{"compound": "K4Sb2Zn", "space_group": "R-3m", "system": "(10-10) surface plane, 6.9 Å thick", "method": "PBEsol", "γ_surf [J/m^2]": 0.41}
{"compound": "ordered Ga2Se1.5Te1.5", "space_group": "Cm", "method": "PBEsol", "lowest ω_opt(Γ) (< 0 if imaginary) [cm^-1]": 36.73}
{"compound": "Hf3S3Se2Te", "space_group": "P3m1", "system": "tellurium-site antimony (Sb_Te), on 1 of 4 sublattice sites", "method": "rVV10", "D(E) averaged from about 0.4 eV below to about 0.4 eV above EF [states/eV per atom]": 0.208}
{"compound": "HfTi2GeO8", "space_group": "Immm", "system": "(001) surface, 9.8 Å film", "method": "LDA+U", "calculated lowest direct bandgap [eV]": 1.784}
{"compound": "As7B2Ga2In4N", "space_group": "Cm", "system": "middle dopant–dopant configuration", "method": "r²SCAN", "remark": "doubtful: the reference from which the result counts may be unsound", "pair interaction energy (negative = attractive) [eV]": -1.407}
{"compound": "Hf3WC4", "space_group": "C2/m", "system": "(010) surface, 8.0 Å film", "method": "HSE06", "D(E) averaged from about 0.2 eV below to about 0.2 eV above EF [states/eV per atom]": 0.236}
{"compound": "Ga3RuZr2", "space_group": "P63/mmc", "system": "neutral ruthenium antisite on the zirconium site (Ru_Zr), pure-element reservoirs, 36-atom supercell", "method": "r²SCAN", "ΔEf [eV]": 0.63}
{"compound": "B2VW", "space_group": "Amm2", "method": "SCAN", "D(E) averaged from about 0.4 eV below to about 0.4 eV above EF [states/eV per atom]": 0.405}
{"compound": "Mg2MnCl6", "system": "sheet", "method": "LDA", "IP [eV]": 6.51}
{"compound": "CoSiTi", "space_group": "P-62m", "method": "AM05", "remark": "doubtful: the average over energy may be far from the value at the Fermi level itself, and can even change the other way", "D(E) averaged from about 0.4 eV below to about 0.4 eV above EF [states/eV per atom]": 0.722}
{"compound": "PdAu5In2", "space_group": "Pbam", "method": "HSE06", "D(E) averaged from about 0.4 eV below to about 0.4 eV above EF [states/eV per atom]": 0.289}
{"compound": "Ga3Y4Zn", "space_group": "Pmm2", "system": "gallium-site tin (Sn_Ga) (site 3 of 3), on 1 of 12 sublattice sites", "method": "HSE06", "ΔE_sub [eV]": -0.27}
{"compound": "Ti2Ga3", "space_group": "P4/m", "system": "(100) surface, 9.3 Å film", "method": "r²SCAN", "γ_surf [J/m^2]": 1.66}
{"compound": "CoFe5Ni4", "system": "(110) slab, ~8 Å slab cut parallel to the {310} planes of the tetragonal parent structure", "method": "PBEsol", "cell length a [angstrom]": 3.491, "unit-cell edge length b [angstrom]": 7.853, "nearest-neighbor distance averaged over all atoms [angstrom]": 2.402, "thickness between the outermost atoms [angstrom]": 6.822}
{"compound": "Ru5TaTi4", "space_group": "P4/mmm", "system": "(110) surface plane, 4.3 Å thick", "method": "HSE06", "work function φ [eV]": 4.43}
{"compound": "Al3As2Sb", "space_group": "P63mc", "system": "Sn substituting for As (site 1 of 2), 1 in 16", "method": "HLE16", "remark": "doubtful: the moment doesn't fit the electron count, so bands are partly filled on this k-mesh", "total magnetization of the cell [μ_B]": 0.556, "largest local spin magnetic moment μ_spin [μ_B]": 0.131}
{"compound": "NbPd2", "space_group": "Immm", "system": "(010) surface plane, 7.8 Å thick", "method": "r²SCAN", "nearest-neighbor distance averaged over all atoms [angstrom]": 2.732, "slab thickness between the outermost nuclei [angstrom]": 5.946, "shortest interatomic distance d_min [angstrom]": 2.700}
{"compound": "Al6Au2Pd", "space_group": "C2/m", "method": "PBEsol", "D(E) averaged from about 0.4 eV below to about 0.4 eV above EF [states/eV per atom]": 0.329}
{"compound": "ordered Hf0.5Ti0.5SSe", "space_group": "Pm", "method": "rev-vdW-DF2", "D(E) averaged from about 0.2 eV below to about 0.2 eV above EF [states/eV per atom]": 0.127}
{"compound": "scheelite-type calcium molybdenum oxide", "system": "calcium-site tellurium (Te_Ca), on 1 of 8 sublattice sites", "method": "PBEsol", "remark": "doubtful: the cell isn't fully relaxed", "calculated largest gap near EF [eV]": 2.415, "calculated occupied-unoccupied gap [eV]": 0.033, "experiment": "undoped CaMoO4 (I41/a): band gap = 3.87 eV (powder, optical band gap)"}
{"compound": "BaSi2 (barium silicide)", "space_group": "P6/mmm", "method": "r2SCAN+SOC", "D(E) averaged from about 0.2 eV below to about 0.2 eV above EF [states/eV per atom]": 0.583, "average Fermi velocity [10⁵ m/s]": 5.855}
{"compound": "Ni4Sc3Y", "space_group": "R-3m", "system": "(10-10) surface plane, 6.4 Å thick", "method": "GAM", "D(E) averaged from about 0.2 eV below to about 0.2 eV above EF [states/eV per atom]": 0.893}
{"compound": "TiMnSb", "space_group": "P63/mmc", "system": "(11-20) surface, 6.7 Å film", "method": "LDA", "remark": "doubtful", "magnetic moment [μB/atom]": 0.87}
{"compound": "S3SbY", "space_group": "P21/m", "method": "r²SCAN", "cell length a [angstrom]": 7.553, "unit-cell edge length b [angstrom]": 4.012, "cell parameter along the c axis [angstrom]": 7.722}